Simulation summary

## Lu2SbBi (No. 166)
WC results
density of states within about 0.2 eV of the Fermi energy: 0.158 states/eV per atom
mean Fermi speed: 7.603 10⁵ m/s

## WMoS4 (No. 187), (0001)-plane biaxial strain: +2%
GFN1-xTB (tight binding) results
remark: doubtful: it relaxed to a cell whose proportions differ from the given one's by over 8%
lowest q = 0 optical phonon frequency ν_opt (minus sign if imaginary): 21.86 cm⁻¹

## MgAg2 (No. 71), -0.75% [001] uniaxial strain
EAM (force field) results
remark: doubtful: it relaxed to a cell whose proportions differ from the given one's by over 8%
lowest q = 0 optical phonon frequency ν_opt (minus sign if imaginary): 82.36 cm⁻¹

## tetragonal barium titanate (No. 99), -1.5% [001] uniaxial strain
PBE results
unit-cell parameter a: 4.009 angstrom
c: 4.164 angstrom
density ρ: 5.785 g/cc
avg. NN distance r_NN: 2.098 angstrom
shortest O–X distance (X in the first shell): 1.823 angstrom
longest O–X distance (X = first-shell neighbor): 2.013 angstrom
lab value: unstrained BaTiO3 (P4mm): a = 3.992, c = 4.027 Å (powder, 295 K, XRD peak positions), density 6.02 g/cm³ (300 K)

## CdCo3O4 (P3m1)
PBE results
remark: not the ground state
heat of formation: -0.68 eV per atom

## wurtzite MgO (P63mc)
HSEsol results
calculated energy gap: 4.90 eV
lab value: MgO (phase not stated): band gap 7.8 eV (bulk value, approximate)

## Cd3ZnSe2Te2 (P3m1), -4.5% uniaxial strain along [0001]
PBEsol results
lowest q = 0 optical phonon frequency ν_opt (minus sign if imaginary): 18.16 cm⁻¹

## rutile titanium dioxide (No. 136)
PBEsol results
remark: without LO-TO splitting
highest Γ-point phonon frequency: 794 cm⁻¹
lab value: highest zone-centre phonon 826 cm⁻¹ (rutile, single crystal, B2g mode)

## CdSe (Fm-3m), +2.4% uniaxial strain along [111]
PBEsol results
remark: doubtful
density of states within about 0.2 eV of the Fermi energy: 0.169 states/eV per atom

## HfTiS4 (P3m1)
LDA+SOC results
remark: doubtful: the gap is so narrow that the bands may be inverted
electron band mass: 0.99 m0

## RuCoSi4 (P4/mmm), at 16 GPa
LDA results
density of states within about 0.2 eV of the Fermi energy: 0.355 states/eV per atom

## Pd6GeSi2 (No. 174)
PBE results
density of states within about 0.2 eV of the Fermi energy: 0.246 states/eV per atom